First-principles data

compound; space group; case; method; remark; result; lab value
Fe2Zr4N; Fd-3m; -; r2SCAN, for the best-conducting or the mean polarisation; above a zero of ε1 at 0.54 eV that is too damped to count; E_pl of the lowest plasmon mode (best-conducting or average polarization) 17.22 eV; -
Pd3PrO4; Pm-3n; -; r²SCAN; 4f moments left out; magnetic moment per atom 0.0 μB per atom; -
YCa2Se3; P-3m1; -; r²SCAN; -; average volume per atom 25 Å^3/atom; -
HgP2(0001) surface; P63/mmc; -; r²SCAN; -; surface formation energy 0.1 J/m²; -
Cs4O(201) surface; I41/amd; -; r2SCAN+rVV10; -; vacuum work function 1.7 eV; -
In2PdCa; Cmcm; gap: HSE06; an index that was given by hand; with an index that was given by hand; "mask-induced best-focus difference between two pitches 15.9 nm; film thickness required to reach an optical density of 3 at 193 nm 74 nm; dense-line contrast of the mask 94.3 %; refractive index n of the film at 193 nm 0.84; optical constant k of the film at 193 nm 1.54"; -
Al4Fe3Mn(110) surface; I4/mmm; -; r²SCAN; -; surface formation energy 1.7 J/m²; -
V3Sc2O8; Cmc21; -; r²SCAN; the magnetic order is undecided; "max. atomic moment 1.35 μ_B; saturation magnetization 0.40 T; ferromagnetic stabilization energy relative to the lowest competing magnetic order 1 meV per magnetic atom"; -
Bi2Pb2O2S3; C2/m; -; HSE06; -; calculated lowest direct bandgap 1.78 eV; -
ZnTe; -; -; r2SCAN+rVV10; -; average volume per atom 28 Å^3/atom; volume = 28.22 Å³/atom (diffraction)
α-Ca; -; -; r²SCAN; -; magnetic moment per atom 0.0 μB per atom; -
ScTe; Fm-3m; -; G0W0@r2SCAN; -; "G0W0 quasiparticle lifetime of electrons 2 eV above the Fermi level 1.27 fs; inelastic mean free path (IMFP) of 2 eV electrons from G₀W₀ 0.6 nm; inelastic mean free path (IMFP) of 5 eV electrons from G₀W₀ 0.7 nm"; -
BGO (Bi4Ge3O12); -; -; r²SCAN; -; magnetic moment per atom 0.0 μB per atom; -
V2Cd2O7; C2/m; -; r2SCANh; without LO-TO splitting; top zone-centre optical mode 951 cm-1; -
CePO4; P6222; -; HSE06; -; calculated lowest direct bandgap 4.72 eV; -
18R-SnSe2; R-3m; -; AMSET (on r2SCAN's bands); -; "photodiode electron mobility μ_n 75.4 cm²/Vs; hole mobility in the photodiode 18.7 cm²/Vs"; -
In5Sc3O12; Ia-3d; -; r²SCAN; -; magnetic moment per atom 0.0 μB per atom; -
AcBN2; P-1; -; r²SCAN; -; "density 7.90 g/cc; signed distance to the hull of all other phases (positive above) -17 meV per atom; E_coh 6.32 eV atom⁻¹"; -
AlW3V4; Im-3m; -; r²SCAN; -; average volume per atom 14 Å^3/atom; -
Sr6CdSnB6O18; R-3; -; r2SCANh; -; "calculated lowest direct bandgap 5.54 eV; density 4.65 g/cc; signed distance to the hull of all other phases (positive above) -4 meV per atom"; -
AgLi3S2; Ibam; -; r2SCAN+rVV10; -; magnetic moment per atom 0.0 μB per atom; -
ZnBa6Li2; Fmmm; -; LDA; -; average volume per atom 40 Å^3/atom; -
ZnCuAgGeTe4; I-4; carriers: electrons; HSE06; -; min[E_CB2(k) − E_CB1(k)] for k near the CBM (HSE06, up to 5 eV) 1.38 eV; -
Sn2TiO4; P42/mbc; -; G0W0@r2SCAN; -; "G0W0 onset of fast impact ionisation for electrons 5.54 eV; calculated G0W0 band gap used for the impact ionization rates 2.41 eV; G0W0 onset energy for rapid impact ionization by hot holes 6.0 eV; G0W0 quasiparticle lifetime of electrons 15 eV above the conduction band minimum 0.70 fs"; band gap = 1.5 eV (powder, surface photovoltage spectroscopy)
IrFeSrO6(2-1-12) surface; P312; -; r²SCAN; -; surface formation energy 0.8 J/m²; -
Th5As4Te; C2/m; -; r2SCAN+rVV10, from the Fermi surface; -; average plasma frequency ω_p 3.91 eV; -
SrMgSi; Pnma; (101) surface; r²SCAN; -; surface formation energy 0.7 J/m²; -
V3SnO9; Cc; -; r2SCAN+U; the magnetic order is undecided; magnetic moment per atom 0.1 μB per atom; -
Pd6MnSb; P4/mmm; -; GGA-PBEsol; -; "maximum spin polarization of the phonon-limited current over all directions 0.00 %; magnitude of the average transport spin polarization (electron–phonon scattering only) 0.00 %; electron-phonon resistivity at room temperature along the direction of highest conductivity 25.28 uOhm cm"; -
Bi3Au8Sr; R3m; -; r2SCAN+rVV10; -; average volume per atom 22 Å^3/atom; -
PbNa2Br4; Cmmm; -; HSEsol, of the electrons alone, at long wavelengths; -; "birefringence 0.148; refractive index n 1.826"; -
C8N2F4; P212121; -; r2SCAN+rVV10; -; "shear modulus μ 5 GPa; elastic modulus 14 GPa"; -